Simulation summary

Al2PSb (space group P-4m2), -1.2% uniaxial strain along [100] / PET-OMat-S (machine-learned potential) / volume: 25.0 Å³ per atom
Ca₃PCl₃ perovskite, +1.2% shear strain between [110] and [001] / GW (G0W0@PBE) / calculated band gap: 3.41 eV
orthorhombic YNa₂Se₂F (space group No. 65) / GW (G0W0@PBE) / calculated smallest direct gap: 2.842 eV
trigonal Pt₂SSe₃ (space group No. 156), -1.2% uniaxial strain along [11-20] / PBE+D3(BJ) / lattice constant a: 3.724 Å / lattice constant c: 9.600 Å / density: 9.571 g/cm³ / mean distance to the nearest neighbour: 2.483 Å / shortest distance from Pt to its first shell of neighbours: 2.436 Å / longest distance from Pt to its first shell of neighbours: 2.517 Å
orthorhombic ZrGeSi (space group No. 22) / DFT-r2SCAN / formation energy: -0.52 eV per atom
trigonal ZnGeN₂ (space group No. 156) / PET-OMat-S+D3(BJ) (machine-learned potential) / volume: 11.7 Å³ per atom [experiment: ZnGeN2 (Pna21): volume = 11.40 Å³/atom (diffraction)]
tetragonal SnTiSrPbO₆ (space group No. 123), on the lattice of PbSrZrSnO6 / vdW-DF-C09 / hole mass (harmonic mean over directions): 1.322 m_e
trigonal Pb₅C₃Ge₂ (space group No. 156) / PET-MAD-S 1.6 (machine-learned potential) / lowest optical phonon at the zone centre (negative if imaginary): 13.90 cm⁻¹
CsPbSnBr5 (space group Fmmm) / DFT-PBE (remark: doubtful) / mean electron effective mass: 0.47 electron masses
GaS (space group R-3m), -3% uniaxial strain along [1-100], other dimensions held / DFT-r2SCAN (remark: doubtful: it includes the strain energy of another functional's geometry) / energy relative to the unstrained cell: 9.075 meV/atom
hexagonal PdTiGe (space group No. 189), -3% uniaxial strain along [11-20], other dimensions held / AM05 / calculated band gap: 0.00 eV
rhombohedral AlIn₄P₅ (space group No. 160) / SevenNet-l3i5 (machine-learned potential) / elastic constant C44: 33.73 GPa / Poisson's ratio (Hill average): 0.254 / Vickers hardness (empirical estimate): 5.630 GPa / longitudinal speed of sound in a polycrystal: 5.181 km/s / transverse speed of sound in a polycrystal: 2.975 km/s / elastic Debye temperature: 335.2 K